1. NbAgRb₂Se₄ (space group Fddd): r2SCAN+rVV10 volume per atom 31.6 Å3/atom; vs experiment: volume = 32.20 Å³/atom (diffraction)